| crystal | space group | system | observed | theory | remark | result |
|---|---|---|---|---|---|---|
| AgInSe2 | Cmmm | - | AgInSe2 (I-42d): volume = 27.27 Å³/atom (diffraction) | r2SCAN+rVV10 | - | average volume per atom 29.2 Å^3/atom |
| copper nickel oxide (CuNi6O12) | I41/amd | (110) surface | - | r2SCAN | - | surface energy σ 1.17 J m-2 |
| Pt-In compound PtIn2 | Fm-3m | - | - | r2SCAN | - | magnetic moment per atom 0.00 Bohr magnetons per atom |
| barium magnesium germanide (BaMgGe) | P4/nmm | - | density = 4.54 g/cm³ (anti-PbFCl type, directly measured density) | r2SCAN | - | density 4.48 g/cm³; energy relative to competing phases -100 meV/atom; electronic DOS g(E_F) 0.08 per eV per atom |
| MoTe3O9 | P31c | - | - | PBEsol | - | density 5.77 g/cm³; energy relative to competing phases 37 meV/atom |
| magnesium niobium oxide (Mg3Nb6O11) | P-3m1 | - | - | HSE06 | - | computed band gap E_g 1.23 eV |
| Li4Ir3F | P63/mmc | - | - | r2SCAN+rVV10 | - | density 11.01 g/cm³; energy relative to competing phases 41 meV/atom; cohesive energy 4.70 eV atom⁻¹; electronic DOS g(E_F) 0.40 per eV per atom |
| K3As4OBr2Cl4F7 | P1 | - | - | HSE06 | - | computed minimum direct band gap 4.94 eV; computed E_g (with SOC) 4.88 eV; density 2.53 g/cm³; energy relative to competing phases 25 meV/atom |
| sodium molybdenum fluoride (NaMoF4) | P21/c | - | - | HSE06 | - | computed band gap E_g 3.91 eV |
| Pd-Cd compound PdCd | P63/mmc | - | - | r2SCAN | - | elastic shear modulus 28.3 GPa; Young's modulus 78.3 GPa |
| Zn2HfTiN4 | Pc | - | - | HSE06 | - | largest eigenvalue of the κ_l tensor at 300 K (HSE06 + BTE) 5.84 W/(m K) |
| 3R-GaSe | - | - | - | r2SCAN+rVV10 | - | elastic shear modulus 20 GPa; Young's modulus 50 GPa |
| ZnBe4SiC4 | P-4m2 | - | - | r2SCAN | - | average volume per atom 8.8 Å^3/atom |
| Hf2Te3 | Immm | - | - | a learned potential, on a structure that the potential relaxed and DFT didn't | - | mean atomic volume of the structure optimised with a machine-learned potential and not with DFT 26.57 Å^3/atom; MLIP formation energy (MLIP-relaxed structure, no DFT relaxation) -0.846 eV atom⁻¹; ΔE_MLIP vs. competing phases (MLIP-relaxed, not DFT-relaxed) 114 meV/atom |
| palladium boride (Pd2B) | Pnnm | spin-orbit: if heavy | - | linear response in r2SCAN | - | electron-phonon coupling constant λ 0.33 |
| calcium vanadium oxide (Ca5VO6) | C2/m | - | - | HSE06 | without scattering by spins | a-axis lattice thermal conductivity at 300 K (BTE, HSE06) 16.25 W/(m K); κ_L along b at 300 K (BTE, HSE06) 15.53 W/(m K); κ_L,c (300 K, BTE, HSE06) 16.72 W/(m K); average lattice thermal conductivity without isotope scattering at 300 K from the Boltzmann transport equation using HSE06 16.11 W/(m K); largest eigenvalue of the κ_l tensor at 300 K (HSE06 + BTE) 17.31 W/(m K) |
| Li5MgHf18N24 | Cm | - | - | r2SCAN | - | density 11.10 g/cm³; energy relative to competing phases 8 meV/atom; cohesive energy 6.80 eV atom⁻¹; electronic DOS g(E_F) 0.18 per eV per atom |
| VO | Pbcm | temperature: 300, grain: 2 | - | Boltzmann equation in r2SCAN | - | ⟨Γ/ω⟩ (phonon BTE, r2SCAN, 300 K) 0.77 %; Wigner coherence term as a fraction of the total lattice thermal conductivity at 300 K (r2SCAN, Boltzmann transport) 0.52 % |
| sodium scandium indium telluride (Na2ScIn3Te6) | R-3m | spin-orbit: if heavy | - | the Boltzmann equation for a metal (r2SCAN, scaled by Ziman's formula, with PBEsol's spin-orbit correction) | - | Ziman resistivity ρ_e-ph at T = 77 K (r²SCAN plus SOC correction, if any) 13.71 μΩ·cm |
| calcium gallium nitride (CaGa2N2) | Pnnm | (210) surface | - | r2SCAN | - | surface energy σ 1.30 J m-2 |
| Li7MgCu4Si4 | P-43m | - | - | r2SCAN | - | average volume per atom 12.6 Å^3/atom |
| Ag-In compound AgIn5 | P4/mmm | - | - | Meep, on r2SCAN | - | extinction ratio of the wire-grid polariser at a wavelength of 193 nm -0.3 dB; wire-grid transmittance T at λ = 193 nm 28 % |
| Ti9Ge4Si3 | I-42m | spin-orbit: if heavy | - | r2SCAN | - | r2SCAN resistivity of a square wire of width 8 nm at 300 K, including any spin-orbit correction 42.5 μΩ·cm |
| RaNiO3 | Cmc21 | - | - | r2SCAN+U | - | magnetic moment per atom 0.00 Bohr magnetons per atom |